First-principles data

Hf3Ta2NbN6 in P3m1; GGA-PBEsol; V/N 10.9 Å3/atom
CeIrAl4Ga2 in P4/mmm; vdW-DF2; V/N 19.8 Å3/atom
Ge3 Se4 in C2/m, -0.8% equibiaxial strain in (010); r²SCAN; V/N 22.7 Å3/atom
Au1 Fe2 Pd3 in P4/mmm, AFM, alternating (110) planes; GGA-PBEsol; V/N 14.1 Å3/atom
C5 Hf1 Nb2 Si2 in R3m, -1.5% equibiaxial strain in (0001); PET-OMAD-S (machine-learned potential); V/N 12.6 Å3/atom
KTlZn2P2 in P-3m1; SevenNet-l3i5 (machine-learned potential); V/N 24.1 Å3/atom
Al1 Cu2 Fe1 O4 in P$\bar{3}$m1; GGA-PBEsol; V/N 9.8 Å3/atom
Hf2 Hg3 Rh1 in P4mm; MS2; V/N 19.3 Å3/atom
Cd1 Pb1 Se2 in P3m1; r²SCAN; V/N 33.5 Å3/atom
Ru2Co2Ni in I4mm; PET-OMat-S (machine-learned potential); V/N 11.9 Å3/atom
GeSn8C in R3m, at 1 GPa; GFN1-xTB (tight binding); V/N 27.6 Å3/atom
anti-ReO3 Cu$_{3}$N, -1.6% equibiaxial strain in (110); r²SCAN; V/N 13.4 Å3/atom; vs observed: unstrained Cu3N (Pm-3m): volume 13.87 Å³/atom (diffraction)
BaPbMnO4 in I4mm; PET-OMat-S (machine-learned potential); V/N 14.9 Å3/atom
Ti8ZnC4 in I4/m; PET-OMAD-S (machine-learned potential); V/N 13.0 Å3/atom
Ni1 Pt2 Ru3 in C2/m; MACE-MPA-0 (machine-learned potential); V/N 14.1 Å3/atom
C1 N4 Si1 Sr2 in C2/m, -1.6% equibiaxial strain in (001); r²SCAN; V/N 18.3 Å3/atom